DFT (PBEsol) predicts that Al4B3As7 (Imm2) has a volume per atom of 18.6 Å³ per atom. Experiment gives C12H16Cl2CuN4O2 (P-1) a volume of 10.06 Å³/atom (123 K, diffraction). r2SCAN+D3(BJ) predicts that C$_{12}$H$_{16}$Cl$_{2}$CuN$_{4}$O$_{2}$ (P$\bar{1}$, No. 2) has a volume per atom of 9.7 Å³ per atom. PET-MAD-S 1.6 (machine-learned potential) predicts that Ge13Si3 (R3m) has a volume per atom of 22.4 Å³ per atom. DFT (PBEsol) predicts that Sn3WN6 (Cmc21) has a volume per atom of 12.8 Å³ per atom. Experiment gives In (I4/mmm) a volume of 25.49 Å³/atom (diffraction). DFT (PBEsol) predicts that In (indium) (Immm, No. 71) has a volume per atom of 25.7 Å³ per atom. r2SCAN meta-GGA predicts that Cu$_{7}$Ti (Fm$\bar{3}$m, No. 225) has a volume per atom of 12.3 Å³ per atom. In the lab, ScSb (Fm-3m) shows a volume of 24.87 Å³/atom (diffraction). PET-OMat-S (machine-learned potential) gives ScSb (P213) a volume per atom of 23.6 Å³ per atom. SG4 gives ScYS (P4/nmm, No. 129) a volume per atom of 19.3 Å³ per atom. In the lab, C (Fd-3m) shows a volume of 5.67 Å³/atom (303 K, diffraction). GFN1-xTB (tight binding) predicts that C (carbon) (R$\bar{3}$m, No. 166) has a volume per atom of 8.6 Å³ per atom. Stillinger-Weber (force field) predicts that ZnCd$_{2}$SSe$_{2}$ (Cmc2$_{1}$, No. 36) has a volume per atom of 24.9 Å³ per atom. SOGGA11 gives VCo4Ga3 (P4/mmm) a volume per atom of 12.6 Å³ per atom. DFT (PBEsol) gives Al$_{4}$CoFe$_{3}$ (P4/mmm, No. 123) (at 4 GPa) a volume per atom of 11.2 Å³ per atom. vdW-DF2 predicts that VMo$_{3}$S$_{8}$ (P$\bar{6}$m2, No. 187) (under biaxial strain of -0.75% in the (0001) plane) has a volume per atom of 19.9 Å³ per atom. rVV10 predicts that BiS (C2/m) has a volume per atom of 28.4 Å³ per atom. Experimentally, unstrained IrTi3 (Pm-3n) has a volume of 15.64 Å³/atom (diffraction). r2SCAN meta-GGA predicts that A15 IrTi$_{3}$ (+2% uniaxial strain parallel to [001]) has a volume per atom of 15.6 Å³ per atom. PET-MAD-S 1.6 (machine-learned potential) gives BaSe$_{2}$Mo$_{2}$O$_{11}$ (Cmc2$_{1}$, No. 36) (under biaxial strain of +0.75% in the (010) plane) a volume per atom of 15.5 Å³ per atom. EAM (force field) gives Cu$_{5}$Fe$_{3}$ (P2/m, No. 10) a volume per atom of 11.9 Å³ per atom. As measured, SrO2 (I4/mmm) at ambient pressure has a volume of 13.76 Å³/atom (diffraction). r2SCAN meta-GGA gives SrO$_{2}$ (strontium peroxide) (I4/mmm, No. 139) (at 3 GPa) a volume per atom of 13.6 Å³ per atom. HSE06 hybrid DFT gives GaInAg$_{2}$Se$_{4}$ (P$\bar{3}$m1, No. 164) a volume per atom of 26.0 Å³ per atom. HSE06 hybrid DFT predicts that Co$_{2}$RuFeY$_{4}$ (Pm, No. 6) (under biaxial strain of +0.75% in the (010) plane) (remark: doubtful: the cell isn't fully relaxed) has a volume per atom of 22.7 Å³ per atom. PET-OMat-S (machine-learned potential) predicts that InCu$_{4}$Ca (F$\bar{4}$3m, No. 216) has a volume per atom of 15.9 Å³ per atom. DFT (PBEsol) gives CoAu$_{2}$GeS$_{4}$ (Pmn2$_{1}$, No. 31) (spin polarization neglected) a volume per atom of 19.2 Å³ per atom. DFT (PBEsol) gives Ni$_{2}$Pt$_{3}$Mo$_{5}$ (Cm, No. 8) (at 10 GPa) a volume per atom of 13.7 Å³ per atom. mBEEF gives Al$_{2}$In$_{2}$PAs$_{3}$ (Cmmm, No. 65) (at 2 GPa) a volume per atom of 19.5 Å³ per atom. B1WC gives PbSrSSe (R3m, No. 160) a volume per atom of 27.7 Å³ per atom. PET-MAD-S 1.6 (machine-learned potential) gives Sn$_{2}$CdPbSe$_{4}$ (Fmmm, No. 69) a volume per atom of 26.8 Å³ per atom. DFT (PBEsol) predicts that Cu$_{3}$IrAg$_{4}$ (C2/m, No. 12) has a volume per atom of 14.4 Å³ per atom. In experiments on VB (Cmcm), the volume is 9.16 Å³/atom (295 K, diffraction). SCAN+rVV10 gives CrB-type VB (Cmcm) a volume per atom of 8.9 Å³ per atom. DFT-LDA predicts that IrRuNb$_{2}$O$_{8}$ (Imm2, No. 44) (under biaxial strain of +1.5% in the (001) plane) has a volume per atom of 11.0 Å³ per atom. r2SCAN+SOC predicts that Cu$_{2}$AgBa (R$\bar{3}$m, No. 166) has a volume per atom of 23.4 Å³ per atom. DFT (PBEsol) gives Pd$_{4}$Au (I4/mmm, No. 139) a volume per atom of 15.0 Å³ per atom. SCAN predicts that MnCaF$_{6}$ (P312, No. 149) has a volume per atom of 13.5 Å³ per atom.